α-quartz SiO2 (P3221), +1% biaxial strain in the (0001) plane by SCAN+rVV10 → volume 13 Å^3/atom; vs observed: unstrained SiO2 (P3221): volume 12.56 Å³/atom (diffraction)
AgSe (C2/m) by rVV10 → volumetric mass density 6.803 g/cc, mean NN distance 2.604 angstrom, lattice constant a 7.422 angstrom, lattice parameter b 3.889 angstrom, lattice constant c 6.843 angstrom, conventional unit-cell parameter β 112.6 °
Hf2InN (P6_3/mmc, #194) by PET-MAD-S 1.6 (machine-learned potential) → E_form -1.1 eV/atom
Ca3Se2Te (P-3m1, #164) by DFT-r2SCAN → electron effective mass m* 0.39 m0